DFT results

| formula | symmetry | system | measured | functional | remark | vacuum work function [eV] |
|---|---|---|---|---|---|---|
| SrAl$_{4}$(100) surface | No. 139 | film thickness 8.8 Å | SrAl4 (body-centred tetragonal, I4/mmm): work function = 3.05 eV (film, (001) face, UPS secondary electron cutoff) | LDA | - | 3.88 |
| TaSiC$_{2}$(11$\bar{2}$0) surface | No. 160 | film thickness 8.0 Å | - | PBEsol | - | 4.18 |
| O3-NaRhO$_{2}$(11$\bar{2}$0) surface | - | film thickness 9.4 Å | - | PBE | - | 3.60 |
| manganese aluminum germanide | - | (100)-cut slab, approximately 8 Å thick, with Fe on the outermost Mn sites | - | PBEsol | - | 4.60 |
| GeAlAsSe(110) surface | No. 123 | film thickness 8.2 Å | - | optB88-vdW | - | 4.19 |
| Mn$_{3}$Ir(0001) surface | No. 194 | film thickness 6.1 Å | - | PBE | doubtful | 5.00 |
| CoPtGe$_{2}$(100) surface | No. 31 | film thickness 3.6 Å | - | r2SCAN+rVV10 | - | 4.90 |
| Sr-122(101) surface | No. 139 | film thickness 11.3 Å | - | PBE | doubtful | 4.32 |
| hcp copper(10$\bar{1}$1) surface | - | film thickness 9.8 Å | Cu (Fm-3m): work function = 4.48 eV (approximate, photoelectric threshold) | PBEsol+D3(BJ) | - | 4.70 |
| Si$_{5}$C | - | (11$\bar{2}$0)-cut slab, roughly 7 Å in thickness, corresponding to a {110} face of the cubic parent | - | revPBE | - | 4.79 |
| nickel disilicide(111) surface | No. 225 | film thickness 9.4 Å | NiSi2 (Fm-3m): work function = 5.03 eV | LDA | - | 4.72 |
| WSTe | P63mc | sheet, 4 layers | - | HSEsol | doubtful | 3.08 |
| Li2Pt3B | P4332 | (001) surface, 5.1 Å film | - | r2SCAN+rVV10 | - | 4.44 |
| ScInN$_{2}$(11$\bar{2}$0) surface | No. 166 | film thickness 4.9 Å | - | PBE | - | 3.73 |
| AuIn4 | Ccce | (001) surface, 12.8 Å film | - | PBEsol | - | 3.97 |
| In2GaSeS3 | P3m1 | sheet, 1 layer | - | r2SCAN+rVV10 | doubtful | 3.81 |